First-principles data

At the GW (G₀W₀@HSE06) level, copper metasilicate in Pmma (remark: not the ground state) shows a calculated gap between filled and empty levels of 6.119 eV.
At the MS0 level, strontium molybdate in I41/amd shows a volume of 17 Å³ per atom. As measured, SrMoO4 (I41/a) has a volume of 14.71 Å³/atom (diffraction).
According to MGGAC, Li3PrSb2 in P-3m1 has a density of states within about 0.2 eV of the Fermi level of 1.052 states/eV per atom, a spin polarisation near the Fermi level of 88.26 % and a largest spin moment on one atom of 2.138 μB.
According to DFT (r2SCAN), CrSnO2 in P63/mmc has a lattice constant a of 3.058 Å and a lattice constant c of 13.10 Å.